Simulation summary

GGA-PBEsol predicts that a slab cut parallel to the (001) plane of LaCuIn2 intermetallic (thickness t ≈ 11 Å (ordered-cell indices), Al substitution at the outermost In sites) has a WF of 3.96 eV.
optPBE-vdW predicts that a (100) slab of hafnium boride (Hf2B3) (Cmcm) (t_film = 6.9 Å) has a WF of 4.69 eV.
optB88-vdW predicts that a (100) slab of hafnium niobium nitride (HfNb2N) (P4/nmm) (t_film = 9.7 Å) has a WF of 3.80 eV.
r²SCAN+SOC predicts that a (010) slab of TaPd6Cu5 intermetallic (Cmmm) (t_film = 5.9 Å) has a WF of 4.58 eV.
HSE gives a (001) slab of NbW intermetallic (P4/nmm) (t_film = 19.4 Å) a WF of 3.98 eV.
TASK predicts that a (100) slab of potassium palladium telluride (K2PdTe2) (Immm) (t_film = 12.0 Å) has a WF of 2.98 eV.
HSE gives the (110) surface of Ru2AlSi (P4/mmm) (4.1 Å film) a WF of 4.71 eV.
GGA-PBEsol gives the (100) surface of In3AsSb2 (Cmc21) (8.7 Å film) a WF of 4.31 eV.
GGA-PBEsol predicts that the (11-20) surface of CuInSn (R-3m) (6.7 Å film) has a WF of 4.31 eV.
r²SCAN+SOC gives a (100) slab of Pt7Sn3 intermetallic (C2/m) (t_film = 7.6 Å) a WF of 4.61 eV.
rev-vdW-DF2 gives a (110) slab of Pt3Cu2 intermetallic (P4/m) (t_film = 4.3 Å) a WF of 5.25 eV.
HSE predicts that a (101) slab of Hf5Ru4Ni intermetallic (P4/mmm) (t_film = 12.5 Å) has a WF of 3.64 eV.
r²SCAN gives a (100) slab of GeNi3Si2 (P21/m) (t_film = 11.4 Å) a WF of 4.80 eV.
r²SCAN gives a (010) slab of Mg6InGa5 intermetallic (C2/m) (t_film = 6.4 Å) a WF of 3.84 eV.
LDA predicts that a (100) slab of Sc3Zn7Ga2 intermetallic (C2/m) (t_film = 8.5 Å) has a WF of 3.45 eV.
LAK predicts that the (010) surface of Ag2PdO2 (Immm) (4.5 Å film) has a WF of 5.03 eV.
GGA-PBEsol predicts that a (001) slab of ZnInGa intermetallic (C2/m) (t_film = 17.9 Å) has a WF of 4.12 eV.
r²SCAN predicts that a (11-20) slab of hafnium zirconium nitride (Hf3ZrN3) (R3m) (t_film = 6.4 Å) has a WF of 3.49 eV.
HSE predicts that a (010) slab of Sr3In4Al2 intermetallic (C2/m) (t_film = 7.3 Å) has a WF of 3.53 eV.
HSEsol gives a slab cut parallel to the (10-10) plane of Y2RhGa3 intermetallic (thickness t ≈ 14 Å (ordered-cell indices), Al substitution at the outermost Ga sites) a WF of 3.21 eV.
vdW-DF2 gives a slab cut parallel to the (0001) plane of NbCo3 intermetallic (approx. thickness 14 Å, Rh instead of the outermost Co) a WF of 5.43 eV.
HSE predicts that a (11-20) slab of RuNi2Cu intermetallic (P-6m2) (t_film = 5.1 Å) (remark: doubtful) has a WF of 4.35 eV.
SOGGA predicts that a (100) slab of scandium nickel silicide (Sc2Ni2Si) (Immm) (t_film = 3.9 Å) has a WF of 3.76 eV.
r²SCAN predicts that a two-dimensional crystal of 4Hb-tantalum disulphide (2 layers thick) (remark: doubtful) has a WF of 6.07 eV. Experimentally, TaS2 (P-3m1) has a work function of 5.2 eV.